Computed values

We ran rev-vdW-DF2 on GaS in R3m (under biaxial strain of +1.5% in the (0001) plane) and found that its calculated lowest direct band-gap energy E_dir is 1.058 eV. As measured, unstrained GaS (P63/mmc) has a smallest direct gap of 2.92 eV (modulated reflectance at room temperature).
We ran evGW0@r²SCAN on KrH2 in P42/mnm and found that its calculated lowest direct band-gap energy E_dir is 13.82 eV.
When PbSnSSe in R3m (under biaxial strain of -2% in the (0001) plane) is calculated with mBJ (remark: doubtful: the gap is so narrow that the bands may be crossed or inverted), the calculated lowest direct band-gap energy E_dir is 0.316 eV.
When MgZn5Te6 in P3m1 is calculated with LDA (VWN), the calculated lowest direct band-gap energy E_dir is 1.036 eV.
We ran HSEsol on Cs2Rb2NaLi3S4 in Fmm2 and found that its calculated lowest direct band-gap energy E_dir is 3.615 eV.
When SrAuSF in P4/nmm is calculated with PBEsol, the calculated lowest direct band-gap energy E_dir is 0.333 eV.
When BaCu2S2 in I41/amd is calculated with TASK, the calculated lowest direct band-gap energy E_dir is 2.462 eV. When BaCu2S2 (α, Pnma) is measured, the band gap is 2.3 eV.
When LiCu2PSe4 in I-42m is calculated with PBEsol, the calculated lowest direct band-gap energy E_dir is 0.825 eV.